C₁₀H₁₀AuN₂S₈ (P1̄)
functional: r2SCAN+D3(BJ)
lattice constant a: 7.534 Å
lattice constant b: 7.899 Å
lattice constant c: 15.04 Å
density: 2.491 g/cm³
mean distance to the nearest neighbour: 1.358 Å
measured: a = 7.506, b = 7.918, c = 15.184 Å (single crystal, 150 K, single-crystal X-ray diffraction, on the paper's own axes)

FePt3Ni12 (P4/mmm)
functional: DFT (PBEsol)
lattice constant a: 3.575 Å
lattice constant c: 14.27 Å
density: 12.25 g/cm³
mean distance to the nearest neighbour: 2.499 Å

Y₂OsPt₃Si₄ (P4̄m2), ε_biax = +1.2% in the (001) plane
functional: r2SCAN meta-GGA
lattice constant a: 4.176 Å
lattice constant c: 9.810 Å
density: 10.34 g/cm³
mean distance to the nearest neighbour: 2.571 Å
shortest distance from Si to its first shell of neighbours: 2.403 Å
longest distance from Si to its first shell of neighbours: 2.446 Å

BaSi2 (P4332), at 3 GPa
functional: HSE06 hybrid DFT
lattice constant a: 6.607 Å
density: 4.455 g/cm³
mean distance to the nearest neighbour: 2.712 Å
shortest distance from Ba to its first shell of neighbours: 3.324 Å
longest distance from Ba to its first shell of neighbours: 3.357 Å
change in volume: -4.557 %
measured: BaSi2 (P4332) at ambient pressure: a = 6.715 Å; BaSi2 (orthorhombic BaSi2 type, Pnma) at ambient pressure: density = 3.68 g/cm³

Ir₃Co₄Rh (P4mm), P = 6 GPa
functional: r2SCAN meta-GGA
lattice constant a: 2.692 Å
lattice constant c: 13.66 Å
density: 15.35 g/cm³
mean distance to the nearest neighbour: 2.521 Å
shortest distance from Ir to its first shell of neighbours: 2.574 Å
longest distance from Ir to its first shell of neighbours: 2.692 Å

C₃N (Cmmm)
functional: r2SCAN+rVV10
lattice constant a: 4.255 Å
lattice constant b: 7.367 Å
lattice constant c: 6.253 Å
density: 1.696 g/cm³
mean distance to the nearest neighbour: 1.340 Å

Y₄RuNi₃ (I4/mmm), ε_biax = -0.75% in the (001) plane
functional: r2SCAN meta-GGA
lattice constant a: 4.735 Å
lattice constant c: 27.23 Å
density: 6.883 g/cm³
mean distance to the nearest neighbour: 2.907 Å
shortest distance from Ni to its first shell of neighbours: 2.898 Å
longest distance from Ni to its first shell of neighbours: 2.927 Å

Cu₄PbGeS₄Se₂ (Cm)
functional: r2SCAN meta-GGA
lattice constant a: 6.683 Å
lattice constant b: 11.69 Å
lattice constant c: 6.682 Å
density: 5.486 g/cm³
mean distance to the nearest neighbour: 2.310 Å
β of the conventional cell: 108.0 °